Relaxed structures from a DFT study of Rh on Nb's site in LiNbO3 (R3c)

They can include metastable forms and reference structures, such as a clean host or a free molecule. Learned potentials proposed many of the starting structures, and made any amorphous part.

A periodic cell (Li16Nb15O48Rh, charge -2), relaxed in HSE06 with forces of up to 0.18 eV/Å left:
80
Lattice="-5.1376 -8.8986 0 -10.2753 0 0 -5.1376 -2.9662 -9.2559" pbc="T T T"
Li -5.14 -2.959 -9.208
Nb -17.964 -10.374 -8.561
Nb -12.858 -10.368 -8.561
Nb -15.406 -5.949 -8.559
Nb -10.273 -5.93 -8.525
O -14.503 -10.591 -7.675
O -17.33 -8.846 -7.669
O -12.213 -8.849 -7.678
O -14.408 -7.268 -7.669
O -9.295 -7.256 -7.653
O -6.783 -6.159 -7.685
O -11.915 -6.127 -7.658
O -9.62 -4.421 -7.653
O -11.83 -2.796 -7.678
O -9.287 -10.595 -7.645
O -14.811 -4.466 -7.627
O -6.737 -2.745 -7.64
Li -15.412 -8.904 -6.973
Li -10.293 -8.988 -6.918
Li -12.897 -4.401 -6.916
Li -7.614 -4.435 -6.928
Rh -5.138 -2.963 -6.402
Nb -12.848 -7.413 -6.226
Nb -7.705 -7.419 -6.23
Nb -10.272 -2.962 -6.227
O -16.061 -10.338 -5.353
O -13.844 -8.742 -5.352
O -11.22 -7.613 -5.355
O -8.344 -5.903 -5.365
O -11.263 -4.279 -5.364
O -10.874 -10.29 -5.281
O -8.675 -8.725 -5.341
O -16.338 -7.616 -5.344
O -13.497 -5.921 -5.344
O -6.198 -4.259 -5.269
O -13.756 -3.231 -5.272
O -8.66 -3.147 -5.332
Li -5.136 -5.875 -4.672
Li -7.659 -1.507 -4.681
Li -2.614 -1.506 -4.673
Li -10.272 -5.932 -4.598
Nb -10.327 -8.997 -3.975
Nb -7.593 -4.445 -3.976
Nb -12.9 -4.348 -3.976
Nb -15.412 -8.896 -3.907
O -9.668 -7.395 -3.061
O -11.845 -5.727 -3.057
O -9.318 -4.683 -3.062
O -11.947 -9.113 -3.01
O -6.771 -9.095 -3.028
O -14.761 -7.393 -3.022
O -6.692 -5.789 -3.009
O -4.205 -4.68 -3.001
O -12.189 -2.9 -3.009
O -7.084 -2.923 -2.989
O -9.298 -1.317 -3.022
O -4.13 -1.31 -2.998
Li -10.249 -3.025 -2.35
Li -12.802 -7.366 -2.348
Li -7.768 -7.407 -2.348
Li -5.136 -2.97 -2.343
Nb -10.279 -5.929 -1.721
Nb -5.148 -5.931 -1.601
Nb -7.703 -1.472 -1.603
Nb -2.564 -1.487 -1.599
O -11.298 -7.227 -0.755
O -13.494 -8.867 -0.703
O -8.342 -8.869 -0.71
O -6.13 -7.252 -0.71
O -8.653 -6.168 -0.743
O -13.792 -6.141 -0.701
O -10.888 -4.409 -0.747
O -5.78 -4.412 -0.712
O -8.709 -2.784 -0.706
O -3.569 -2.798 -0.712
O -11.214 -1.676 -0.699
O -6.076 -1.689 -0.703
Li -10.287 -8.854 -0.036
Li -12.802 -4.458 -0.034
Li -7.734 -4.474 -0.038

A periodic cell (Li16Nb15O48Rh, charge -3, net moment 1 μB), relaxed in HSE06 with forces of up to 0.14 eV/Å left:
80
Lattice="-5.1376 -8.8986 0 -10.2753 0 0 -5.1376 -2.9662 -9.2559" pbc="T T T"
Li -5.103 -2.946 -9.153
Nb -17.93 -10.334 -8.58
Nb -15.404 -5.95 -8.552
Nb -12.854 -10.373 -8.549
Nb -10.272 -5.931 -8.52
O -9.285 -10.42 -7.819
O -14.503 -10.589 -7.666
O -17.283 -8.814 -7.68
O -12.216 -8.842 -7.67
O -14.407 -7.272 -7.663
O -9.289 -7.257 -7.655
O -6.778 -6.143 -7.67
O -14.752 -4.464 -7.691
O -11.829 -2.79 -7.66
O -6.744 -2.743 -7.651
O -11.91 -6.125 -7.648
O -9.616 -4.423 -7.649
Li -15.405 -8.898 -6.967
Li -10.299 -9.011 -6.915
Li -12.919 -4.358 -6.916
Li -7.589 -4.427 -6.89
Rh -5.122 -2.961 -6.402
Nb -12.848 -7.406 -6.22
Nb -7.719 -7.421 -6.22
Nb -10.28 -2.969 -6.228
O -8.675 -8.757 -5.353
O -11.262 -4.286 -5.358
O -16.056 -10.342 -5.34
O -10.913 -10.249 -5.283
O -13.844 -8.74 -5.343
O -16.351 -7.627 -5.326
O -11.224 -7.589 -5.344
O -8.416 -5.956 -5.347
O -13.513 -5.922 -5.339
O -6.287 -4.482 -5.268
O -13.718 -3.219 -5.272
O -8.659 -3.158 -5.333
Li -7.654 -1.512 -4.69
Li -2.611 -1.516 -4.68
Li -10.293 -5.936 -4.563
Li -5.154 -5.912 -4.649
Nb -10.33 -9.014 -3.981
Nb -7.582 -4.457 -3.968
Nb -12.919 -4.344 -3.976
Nb -15.416 -8.901 -3.907
O -9.663 -7.386 -3.065
O -11.863 -5.735 -3.068
O -9.369 -4.694 -3.069
O -11.941 -9.1 -2.997
O -6.772 -9.096 -3.018
O -14.771 -7.39 -3.03
O -4.24 -4.661 -3.024
O -12.188 -2.907 -2.991
O -7.054 -2.918 -3.015
O -9.296 -1.32 -3.021
O -4.134 -1.319 -3.001
O -6.732 -5.799 -2.939
Li -12.79 -7.356 -2.346
Li -7.785 -7.406 -2.329
Li -10.248 -3.047 -2.34
Li -5.137 -2.968 -2.333
Nb -10.263 -5.919 -1.746
Nb -5.144 -5.931 -1.593
Nb -7.701 -1.477 -1.602
Nb -2.558 -1.485 -1.591
O -11.289 -7.233 -0.786
O -13.746 -6.1 -0.781
O -10.885 -4.395 -0.752
O -13.481 -8.881 -0.714
O -8.351 -8.864 -0.716
O -6.111 -7.253 -0.696
O -8.652 -6.166 -0.741
O -5.771 -4.411 -0.696
O -8.697 -2.807 -0.73
O -3.565 -2.795 -0.705
O -11.215 -1.662 -0.694
O -6.07 -1.696 -0.7
Li -10.293 -8.843 -0.035
Li -7.735 -4.486 -0.032
Li -12.78 -4.45 -0.039

A periodic cell (Li16Nb15O48Rh, charge -4), relaxed in HSE06 with forces of up to 0.14 eV/Å left:
80
Lattice="-5.1376 -8.8986 0 -10.2753 0 0 -5.1376 -2.9662 -9.2559" pbc="T T T"
Li -10.294 -11.829 -9.215
Nb -17.965 -10.361 -8.567
Nb -12.839 -10.425 -8.648
Nb -10.246 -5.993 -8.625
Nb -15.41 -5.941 -8.567
O -14.518 -10.582 -7.666
O -9.301 -10.58 -7.656
O -17.312 -8.853 -7.665
O -14.44 -7.263 -7.673
O -9.274 -7.284 -7.658
O -6.787 -6.15 -7.693
O -11.863 -2.797 -7.685
O -6.735 -2.781 -7.658
O -12.278 -8.871 -7.615
O -11.923 -6.125 -7.647
O -14.793 -4.462 -7.633
O -9.681 -4.44 -7.593
Li -10.334 -8.996 -6.951
Li -15.382 -8.922 -6.975
Li -7.652 -4.439 -6.957
Li -12.871 -4.415 -6.941
Rh -5.143 -2.962 -6.409
Nb -12.779 -7.398 -6.318
Nb -10.203 -2.973 -6.32
Nb -7.721 -7.421 -6.237
O -16.058 -10.325 -5.35
O -16.355 -7.593 -5.354
O -11.186 -7.61 -5.359
O -8.357 -5.903 -5.373
O -10.89 -10.285 -5.293
O -13.855 -8.659 -5.288
O -8.662 -8.742 -5.337
O -13.495 -5.898 -5.342
O -6.183 -4.281 -5.277
O -11.266 -4.194 -5.295
O -13.766 -3.2 -5.283
O -8.621 -3.144 -5.34
Li -12.807 -10.373 -4.717
Li -15.385 -5.902 -4.697
Li -12.843 -1.524 -4.695
Li -10.282 -5.896 -4.615
Nb -12.892 -4.399 -4.079
Nb -15.382 -8.957 -4.006
Nb -10.329 -8.994 -3.981
Nb -7.587 -4.432 -3.982
O -9.654 -7.4 -3.064
O -11.832 -5.753 -3.058
O -9.321 -4.674 -3.075
O -11.951 -9.103 -3.016
O -6.781 -9.101 -3.02
O -14.828 -7.418 -2.96
O -6.723 -5.788 -3.017
O -4.216 -4.672 -2.988
O -12.248 -2.932 -2.954
O -7.059 -2.926 -2.991
O -9.277 -1.347 -3.028
O -4.159 -1.31 -3.003
Li -12.828 -7.374 -2.38
Li -7.746 -7.428 -2.358
Li -10.286 -3.04 -2.392
Li -5.102 -2.988 -2.334
Nb -10.293 -5.934 -1.73
Nb -5.084 -5.94 -1.695
Nb -2.495 -1.475 -1.693
Nb -7.72 -1.475 -1.61
O -11.289 -7.244 -0.755
O -8.669 -6.142 -0.756
O -10.901 -4.408 -0.757
O -13.511 -8.873 -0.705
O -8.351 -8.849 -0.713
O -13.756 -6.143 -0.708
O -5.779 -4.397 -0.702
O -8.694 -2.804 -0.705
O -3.583 -2.719 -0.653
O -11.18 -1.676 -0.703
O -6.094 -1.665 -0.712
O -6.146 -7.173 -0.641
Li -10.257 -8.878 -0.052
Li -12.813 -4.424 -0.07
Li -7.695 -4.502 -0.05

A periodic cell (Li16Nb15O48Rh, charge +4), relaxed in HSE06 with forces of up to 0.15 eV/Å left:
80
Lattice="-5.1376 -8.8986 0 -10.2753 0 0 -5.1376 -2.9662 -9.2559" pbc="T T T"
Nb -17.848 -10.37 -8.65
Nb -12.884 -10.317 -8.6
Nb -10.285 -5.924 -8.588
Nb -15.404 -5.887 -8.505
O -14.453 -10.649 -7.67
O -17.414 -8.877 -7.659
O -14.391 -7.21 -7.652
O -9.234 -7.185 -7.687
O -11.906 -6.21 -7.688
O -9.717 -4.384 -7.688
O -9.403 -10.707 -7.555
O -12.17 -8.931 -7.588
O -6.749 -6.097 -7.612
O -14.773 -4.351 -7.634
O -11.941 -2.787 -7.577
O -6.655 -2.776 -7.526
Li -10.25 -8.716 -7.007
Li -12.794 -4.539 -7.039
Li -7.84 -4.469 -7.026
Li -15.404 -8.883 -6.894
Rh -5.166 -2.866 -6.347
Nb -12.866 -7.403 -6.229
Nb -7.703 -7.394 -6.239
Nb -10.291 -2.965 -6.226
O -5.911 -4.21 -5.503
O -10.974 -10.455 -5.383
O -16.017 -10.336 -5.365
O -13.868 -8.697 -5.355
O -8.791 -8.699 -5.404
O -16.371 -7.649 -5.354
O -13.446 -5.835 -5.368
O -8.625 -3.244 -5.377
O -13.945 -3.019 -5.376
O -11.216 -7.641 -5.323
O -8.3 -5.849 -5.331
O -11.329 -4.26 -5.325
Li -10.284 -5.923 -4.792
Li -7.67 -10.225 -4.605
Li -15.32 -6.015 -4.584
Li -7.845 -1.51 -4.58
Nb -15.414 -8.893 -3.92
Nb -10.257 -8.766 -3.881
Nb -12.777 -4.516 -3.866
Nb -7.822 -4.473 -3.861
O -7.061 -2.921 -3.151
O -4.136 -1.329 -3.162
O -11.887 -9.104 -3.058
O -6.782 -9.141 -3.061
O -4.225 -4.668 -3.115
O -12.217 -2.947 -3.053
O -9.253 -1.301 -3.055
O -14.808 -7.358 -3.046
O -9.596 -7.342 -2.959
O -6.732 -5.739 -3.049
O -11.853 -5.8 -2.935
O -9.401 -4.623 -2.942
Li -12.917 -7.467 -2.384
Li -7.643 -7.466 -2.363
Li -5.142 -2.961 -2.416
Li -10.276 -2.868 -2.312
Nb -5.158 -5.921 -1.606
Nb -7.697 -1.471 -1.622
Nb -2.565 -1.507 -1.623
Nb -10.274 -5.869 -1.537
O -3.593 -2.79 -0.761
O -6.07 -1.703 -0.753
O -8.297 -8.867 -0.723
O -13.465 -8.841 -0.742
O -6.137 -7.254 -0.698
O -13.818 -6.175 -0.683
O -5.784 -4.411 -0.745
O -8.722 -2.754 -0.728
O -11.219 -1.714 -0.718
O -11.232 -7.278 -0.635
O -8.633 -6.103 -0.63
O -10.935 -4.436 -0.642
Li -15.389 -8.928 -0.254
Li -2.65 -4.434 -0.004
Li -7.697 -4.338 -0.008
Li -5.039 -0.091 -0.042

A periodic cell (Li16Nb15O48Rh, charge +4), relaxed in HSE06 with forces of up to 0.18 eV/Å left:
80
Lattice="-5.1376 -8.8986 0 -10.2753 0 0 -5.1376 -2.9662 -9.2559" pbc="T T T"
Li -7.784 -7.377 -9.224
Nb -17.76 -10.36 -8.718
Nb -12.961 -10.203 -8.685
Nb -10.298 -5.931 -8.575
Nb -15.417 -5.893 -8.519
O -14.454 -10.621 -7.674
O -17.401 -8.862 -7.669
O -14.4 -7.196 -7.655
O -9.243 -7.171 -7.655
O -11.917 -6.208 -7.68
O -9.748 -4.375 -7.681
O -9.455 -10.473 -7.568
O -12.186 -8.928 -7.605
O -6.748 -6.123 -7.625
O -14.807 -4.31 -7.632
O -11.96 -2.761 -7.584
O -6.788 -2.924 -7.492
Li -10.283 -8.688 -6.977
Li -7.93 -4.579 -7.02
Li -12.806 -4.514 -7.019
Li -15.407 -8.873 -6.891
Rh -5.148 -2.933 -6.402
Nb -12.857 -7.422 -6.219
Nb -7.697 -7.436 -6.23
Nb -10.293 -2.955 -6.216
O -10.937 -10.529 -5.363
O -16.047 -10.334 -5.351
O -8.77 -8.732 -5.376
O -11.195 -7.69 -5.351
O -8.279 -5.854 -5.353
O -8.642 -3.22 -5.371
O -13.876 -3.086 -5.377
O -13.87 -8.715 -5.35
O -16.358 -7.649 -5.35
O -13.424 -5.883 -5.336
O -11.327 -4.261 -5.329
O -5.967 -4.335 -5.29
Li -10.268 -5.94 -4.892
Li -15.304 -6.017 -4.598
Li -7.838 -1.489 -4.577
Li -7.694 -10.276 -4.549
Nb -15.424 -8.897 -3.921
Nb -10.234 -8.797 -3.855
Nb -12.783 -4.508 -3.868
Nb -7.768 -4.47 -3.879
O -11.894 -9.117 -3.07
O -4.214 -4.651 -3.119
O -7.073 -2.928 -3.098
O -4.126 -1.292 -3.063
O -6.776 -9.134 -3.039
O -14.82 -7.362 -3.026
O -9.588 -7.339 -2.975
O -6.749 -5.743 -3.002
O -9.404 -4.619 -2.987
O -12.223 -2.949 -3.033
O -9.261 -1.282 -3.03
O -11.861 -5.817 -2.934
Li -12.928 -7.5 -2.448
Li -7.651 -7.465 -2.414
Li -5.125 -2.953 -2.377
Li -10.28 -2.843 -2.323
Nb -5.141 -5.928 -1.586
Nb -10.293 -5.809 -1.639
Nb -7.678 -1.479 -1.627
Nb -2.584 -1.497 -1.602
O -13.437 -8.82 -0.744
O -8.282 -8.841 -0.702
O -11.161 -7.267 -0.655
O -13.784 -6.153 -0.708
O -8.624 -6.042 -0.683
O -10.926 -4.414 -0.66
O -5.773 -4.411 -0.732
O -3.586 -2.783 -0.724
O -8.726 -2.734 -0.715
O -11.214 -1.714 -0.721
O -6.064 -1.701 -0.747
O -6.103 -7.263 -0.646
Li -15.353 -8.954 -0.482
Li -7.698 -4.288 -0.011
Li -5.01 -0.106 -0.039

A periodic cell (Li16Nb15O48Rh, charge +4, net moment 2 μB), relaxed in HSE06 with forces of up to 0.21 eV/Å left:
80
Lattice="-5.1376 -8.8986 0 -10.2753 0 0 -5.1376 -2.9662 -9.2559" pbc="T T T"
Li -7.806 -7.459 -9.238
Li -10.252 -3.035 -9.242
Nb -18.005 -10.406 -8.551
Nb -12.943 -10.245 -8.641
Nb -15.451 -6.081 -8.633
Nb -10.256 -5.939 -8.569
O -6.784 -2.992 -7.762
O -9.486 -10.687 -7.742
O -14.481 -10.616 -7.657
O -14.381 -7.247 -7.663
O -9.223 -7.206 -7.653
O -11.886 -6.268 -7.67
O -14.638 -4.428 -7.74
O -17.423 -8.892 -7.635
O -6.712 -6.128 -7.61
O -9.744 -4.402 -7.638
O -11.931 -2.79 -7.602
O -12.152 -8.997 -7.545
Li -10.215 -8.799 -7.084
Li -12.684 -4.59 -7.067
Li -7.889 -4.546 -6.977
Li -15.425 -8.902 -6.895
Rh -5.287 -3.182 -6.768
Nb -12.83 -7.421 -6.2
Nb -7.691 -7.42 -6.214
Nb -10.307 -2.928 -6.22
O -6.047 -4.333 -5.616
O -8.318 -5.856 -5.352
O -13.419 -5.844 -5.35
O -8.67 -3.22 -5.354
O -16.045 -10.319 -5.335
O -13.848 -8.716 -5.339
O -8.741 -8.685 -5.3
O -11.189 -7.703 -5.305
O -16.348 -7.635 -5.331
O -11.409 -4.213 -5.331
O -4.129 -2.542 -5.204
O -5.207 -1.853 -5.184
Li -10.268 -5.903 -4.889
Li -15.351 -5.966 -4.605
Li -7.581 -10.207 -4.468
Li -7.912 -1.504 -4.511
Nb -15.391 -8.866 -3.901
Nb -7.825 -4.465 -3.867
Nb -10.177 -8.752 -3.795
Nb -12.746 -4.574 -3.801
O -11.846 -9.148 -3.095
O -6.705 -5.721 -3.075
O -4.202 -4.65 -3.107
O -12.253 -2.947 -3.055
O -7.066 -2.916 -3.123
O -6.733 -9.125 -2.999
O -14.773 -7.352 -3.024
O -9.4 -4.621 -2.966
O -9.25 -1.292 -3.037
O -4.094 -1.225 -2.955
O -9.536 -7.293 -2.902
O -11.834 -5.875 -2.927
Li -7.567 -7.426 -2.373
Li -5.127 -2.955 -2.37
Li -10.295 -2.868 -2.394
Li -12.904 -7.52 -2.324
Nb -5.143 -5.899 -1.616
Nb -7.674 -1.515 -1.618
Nb -2.571 -1.482 -1.552
Nb -10.303 -5.965 -1.545
O -13.415 -8.845 -0.785
O -6.187 -7.206 -0.76
O -8.326 -8.849 -0.676
O -13.812 -6.162 -0.699
O -10.984 -4.43 -0.681
O -5.764 -4.387 -0.74
O -8.696 -2.796 -0.729
O -3.552 -2.804 -0.688
O -11.179 -1.712 -0.72
O -6.058 -1.714 -0.721
O -11.241 -7.249 -0.623
O -8.64 -6.035 -0.615
Li -15.379 -8.868 -0.458
Li -7.646 -4.324 -0.014

A periodic cell (Li16Nb15O48Rh, charge +4, net moment 4 μB), relaxed in DD-RSH-CAM with forces of up to 0.21 eV/Å left:
80
Lattice="-5.1376 -8.8986 0 -10.2753 0 0 -5.1376 -2.9662 -9.2559" pbc="T T T"
Li -7.81 -7.451 -9.228
Li -10.244 -3.054 -9.243
Nb -12.976 -10.22 -8.669
Nb -17.964 -10.4 -8.578
Nb -15.419 -6.023 -8.581
Nb -10.263 -5.94 -8.568
O -9.453 -10.705 -7.776
O -14.656 -4.422 -7.775
O -14.466 -10.636 -7.654
O -14.368 -7.23 -7.658
O -9.215 -7.187 -7.65
O -11.872 -6.273 -7.662
O -6.786 -2.986 -7.727
O -12.168 -9.011 -7.555
O -17.448 -8.887 -7.638
O -6.686 -6.108 -7.578
O -9.762 -4.409 -7.638
O -11.918 -2.771 -7.613
Li -10.226 -8.773 -7.104
Li -12.717 -4.589 -7.098
Li -15.422 -8.896 -6.881
Li -7.926 -4.562 -6.947
Rh -5.282 -3.096 -6.805
Nb -12.827 -7.436 -6.199
Nb -7.687 -7.424 -6.211
Nb -10.315 -2.937 -6.218
O -5.986 -4.334 -5.59
O -16.031 -10.326 -5.342
O -13.856 -8.714 -5.343
O -8.729 -8.653 -5.283
O -11.196 -7.723 -5.308
O -16.353 -7.647 -5.335
O -13.395 -5.88 -5.33
O -8.31 -5.865 -5.337
O -11.434 -4.197 -5.338
O -8.694 -3.25 -5.348
O -4.115 -2.497 -5.248
O -5.195 -1.827 -5.214
Li -10.276 -5.92 -4.954
Li -15.33 -5.98 -4.568
Li -7.94 -1.525 -4.5
Li -7.577 -10.196 -4.448
Nb -15.396 -8.871 -3.915
Nb -7.856 -4.489 -3.851
Nb -10.174 -8.748 -3.784
Nb -12.748 -4.579 -3.8
O -11.83 -9.173 -3.096
O -6.723 -5.71 -3.053
O -4.191 -4.674 -3.11
O -7.094 -2.937 -3.145
O -6.719 -9.15 -3.004
O -14.807 -7.357 -3.03
O -12.269 -2.971 -3.043
O -9.241 -1.272 -3.047
O -4.075 -1.21 -2.963
O -9.567 -7.302 -2.882
O -11.836 -5.862 -2.906
O -9.416 -4.637 -2.947
Li -7.559 -7.444 -2.382
Li -5.127 -2.963 -2.368
Li -10.293 -2.848 -2.366
Li -12.926 -7.538 -2.337
Nb -5.152 -5.906 -1.609
Nb -7.667 -1.523 -1.63
Nb -2.571 -1.487 -1.55
Nb -10.332 -5.925 -1.53
O -13.381 -8.848 -0.814
O -8.292 -8.853 -0.662
O -6.187 -7.207 -0.747
O -13.828 -6.179 -0.701
O -10.954 -4.427 -0.652
O -5.747 -4.401 -0.729
O -8.697 -2.778 -0.736
O -3.56 -2.786 -0.682
O -11.196 -1.727 -0.729
O -6.063 -1.742 -0.727
O -11.249 -7.233 -0.614
O -8.651 -6.036 -0.612
Li -15.346 -8.889 -0.515
Li -7.648 -4.295 -0.012

A periodic cell (Li16Nb15O48Rh, charge +3, net moment 1 μB), relaxed in DD-RSH-CAM with forces of up to 0.16 eV/Å left:
80
Lattice="-5.1376 -8.8986 0 -10.2753 0 0 -5.1376 -2.9662 -9.2559" pbc="T T T"
Li -7.763 -7.412 -9.239
Nb -12.969 -10.203 -8.709
Nb -10.265 -5.947 -8.573
Nb -17.991 -10.389 -8.521
Nb -15.401 -5.933 -8.515
O -14.433 -10.654 -7.673
O -9.397 -10.639 -7.671
O -14.382 -7.213 -7.65
O -9.221 -7.192 -7.668
O -11.882 -6.254 -7.684
O -9.734 -4.414 -7.662
O -12.187 -8.976 -7.592
O -17.402 -8.864 -7.642
O -6.724 -6.127 -7.619
O -14.742 -4.395 -7.608
O -6.776 -2.954 -7.553
O -11.886 -2.768 -7.613
Li -12.737 -4.584 -7.06
Li -10.208 -8.822 -7.033
Li -7.921 -4.582 -7.001
Li -15.418 -8.89 -6.904
Rh -5.128 -2.991 -6.457
Nb -12.83 -7.441 -6.214
Nb -7.682 -7.42 -6.224
Nb -10.269 -2.959 -6.222
O -10.917 -10.537 -5.379
O -15.999 -10.344 -5.355
O -8.252 -5.845 -5.354
O -8.632 -3.244 -5.365
O -13.854 -8.712 -5.342
O -8.75 -8.661 -5.338
O -16.352 -7.669 -5.343
O -11.197 -7.701 -5.324
O -13.389 -5.9 -5.347
O -5.93 -4.282 -5.333
O -11.335 -4.233 -5.34
O -13.79 -3.023 -5.323
Li -10.249 -5.92 -4.774
Li -7.68 -10.25 -4.594
Li -15.315 -6.037 -4.602
Li -7.805 -1.521 -4.535
Nb -15.401 -8.905 -3.915
Nb -12.792 -4.489 -3.874
Nb -10.229 -8.781 -3.845
Nb -7.796 -4.463 -3.847
O -4.196 -4.675 -3.109
O -7.1 -2.928 -3.061
O -4.126 -1.291 -3.097
O -6.756 -9.165 -3.049
O -11.865 -9.131 -3.044
O -14.821 -7.374 -3.035
O -11.841 -5.793 -2.957
O -6.72 -5.727 -3.03
O -9.378 -4.65 -2.979
O -12.228 -2.969 -3.005
O -9.245 -1.283 -3.032
O -9.606 -7.341 -2.939
Li -7.623 -7.45 -2.417
Li -5.134 -2.954 -2.364
Li -12.912 -7.481 -2.325
Li -10.258 -2.887 -2.309
Nb -10.391 -5.894 -1.568
Nb -5.145 -5.927 -1.607
Nb -7.679 -1.477 -1.608
Nb -2.559 -1.481 -1.589
O -13.414 -8.832 -0.746
O -8.304 -8.846 -0.718
O -6.164 -7.232 -0.716
O -13.821 -6.17 -0.706
O -8.665 -6.052 -0.655
O -10.916 -4.397 -0.659
O -5.747 -4.41 -0.74
O -3.583 -2.764 -0.727
O -8.73 -2.726 -0.702
O -11.227 -1.68 -0.685
O -6.079 -1.725 -0.719
O -11.264 -7.205 -0.64
Li -15.317 -8.874 -0.297
Li -7.682 -4.294 -0.03
Li -5.116 -0.062 -0.002

A periodic cell (Li16Nb15O48Rh, charge +1, net moment 3 μB), relaxed in DD-RSH-CAM:
80
Lattice="-5.1376 -8.8986 0 -10.2753 0 0 -5.1376 -2.9662 -9.2559" pbc="T T T"
Nb -10.272 -5.93 -8.567
Nb -18.007 -10.372 -8.528
Nb -12.837 -10.407 -8.529
Nb -15.389 -5.913 -8.529
O -14.476 -10.634 -7.657
O -9.358 -10.571 -7.661
O -17.378 -8.849 -7.652
O -14.386 -7.223 -7.654
O -9.236 -7.192 -7.674
O -11.886 -6.213 -7.679
O -14.752 -4.414 -7.653
O -9.707 -4.405 -7.672
O -6.719 -2.818 -7.656
O -12.212 -8.913 -7.628
O -6.73 -6.128 -7.634
O -11.885 -2.767 -7.633
Li -15.41 -8.899 -6.955
Li -10.219 -8.833 -7.041
Li -12.802 -4.535 -7.042
Li -7.787 -4.438 -7.031
Rh -5.138 -2.967 -6.436
Nb -12.852 -7.434 -6.235
Nb -7.684 -7.409 -6.237
Nb -10.293 -2.946 -6.237
O -16.027 -10.337 -5.352
O -13.864 -8.71 -5.352
O -8.74 -8.67 -5.358
O -13.419 -5.896 -5.358
O -8.264 -5.849 -5.36
O -11.357 -4.23 -5.36
O -8.677 -3.23 -5.351
O -10.974 -10.471 -5.321
O -11.217 -7.715 -5.35
O -16.358 -7.648 -5.343
O -5.998 -4.267 -5.318
O -13.859 -3.057 -5.313
Li -10.267 -5.929 -4.679
Li -7.699 -10.305 -4.624
Li -15.35 -5.963 -4.631
Li -7.768 -1.514 -4.63
Nb -15.41 -8.896 -3.911
Nb -10.247 -8.835 -3.882
Nb -12.801 -4.501 -3.881
Nb -7.774 -4.458 -3.88
O -4.199 -4.681 -3.081
O -7.09 -2.929 -3.073
O -4.129 -1.299 -3.077
O -11.874 -9.126 -3.032
O -6.764 -9.143 -3.049
O -14.805 -7.376 -3.04
O -9.635 -7.359 -2.999
O -11.831 -5.773 -2.999
O -6.721 -5.725 -3.029
O -9.366 -4.669 -3.004
O -12.235 -2.958 -3.026
O -9.259 -1.291 -3.044
Li -5.134 -2.97 -2.352
Li -12.859 -7.438 -2.304
Li -7.674 -7.426 -2.313
Li -10.282 -2.939 -2.308
Nb -5.148 -5.929 -1.61
Nb -7.7 -1.472 -1.61
Nb -2.567 -1.489 -1.608
Nb -10.277 -5.932 -1.525
O -13.452 -8.856 -0.732
O -8.313 -8.871 -0.723
O -11.286 -7.23 -0.686
O -6.16 -7.219 -0.732
O -13.808 -6.164 -0.716
O -8.656 -6.154 -0.673
O -10.898 -4.416 -0.681
O -5.75 -4.41 -0.735
O -8.718 -2.761 -0.723
O -3.586 -2.774 -0.734
O -11.226 -1.719 -0.725
O -6.089 -1.714 -0.724
Li -15.412 -8.89 -0.069
Li -7.695 -4.435 -0.009
Li -2.577 -4.44 -0.006
Li -5.137 -0.008 -0.01

A periodic cell (Li16Nb15O48Rh, net moment 2 μB), relaxed in DD-RSH-CAM with forces of up to 0.10 eV/Å left:
80
Lattice="-5.1376 -8.8986 0 -10.2753 0 0 -5.1376 -2.9662 -9.2559" pbc="T T T"
Li -12.836 -7.39 -9.254
Nb -17.999 -10.371 -8.54
Nb -12.842 -10.369 -8.538
Nb -15.412 -5.931 -8.546
Nb -10.252 -5.938 -8.546
O -14.474 -10.631 -7.676
O -17.37 -8.86 -7.669
O -14.4 -7.219 -7.666
O -9.268 -7.225 -7.661
O -11.9 -6.189 -7.692
O -6.763 -6.184 -7.7
O -9.688 -4.418 -7.653
O -11.88 -2.775 -7.657
O -9.351 -10.602 -7.641
O -12.252 -8.867 -7.648
O -14.828 -4.423 -7.618
O -6.684 -2.751 -7.619
Li -12.829 -4.523 -7.059
Li -10.294 -8.964 -6.877
Li -15.413 -8.881 -6.938
Li -7.643 -4.45 -6.883
Rh -5.162 -2.94 -6.365
Nb -12.841 -7.389 -6.233
Nb -7.701 -7.419 -6.229
Nb -10.296 -2.95 -6.234
O -16.031 -10.322 -5.367
O -13.861 -8.676 -5.353
O -16.358 -7.637 -5.35
O -8.296 -5.886 -5.378
O -13.462 -5.832 -5.387
O -11.384 -4.207 -5.363
O -6.198 -4.208 -5.366
O -10.931 -10.283 -5.341
O -8.707 -8.695 -5.344
O -11.239 -7.612 -5.344
O -8.714 -3.195 -5.327
O -13.979 -3.058 -5.335
Li -5.149 -5.84 -4.711
Li -7.655 -1.503 -4.683
Li -7.65 -10.256 -4.565
Li -10.173 -5.978 -4.594
Nb -10.312 -8.976 -3.958
Nb -15.387 -8.889 -3.912
Nb -12.801 -4.519 -3.881
Nb -7.656 -4.431 -3.941
O -6.761 -9.146 -3.059
O -9.316 -4.725 -3.073
O -4.19 -4.685 -3.062
O -12.248 -2.953 -3.056
O -4.12 -1.313 -3.052
O -11.915 -9.132 -3.019
O -14.786 -7.393 -3.015
O -9.688 -7.406 -3.042
O -11.856 -5.78 -2.999
O -6.674 -5.741 -3.048
O -7.101 -2.93 -3.011
O -9.27 -1.289 -3.033
Li -7.717 -7.44 -2.379
Li -12.834 -7.457 -2.259
Li -10.242 -3.007 -2.318
Li -5.126 -2.984 -2.34
Nb -10.227 -5.974 -1.613
Nb -5.145 -5.937 -1.609
Nb -7.699 -1.475 -1.597
Nb -2.566 -1.488 -1.608
O -13.459 -8.852 -0.72
O -8.297 -8.883 -0.713
O -11.273 -7.225 -0.704
O -6.141 -7.224 -0.712
O -13.794 -6.171 -0.717
O -8.62 -6.186 -0.71
O -10.844 -4.438 -0.744
O -5.743 -4.416 -0.736
O -8.72 -2.755 -0.708
O -3.583 -2.78 -0.729
O -11.222 -1.729 -0.731
O -6.087 -1.707 -0.714
Li -15.402 -8.9 -0.008
Li -10.276 -8.898 -0.008
Li -12.81 -4.46 -0.004
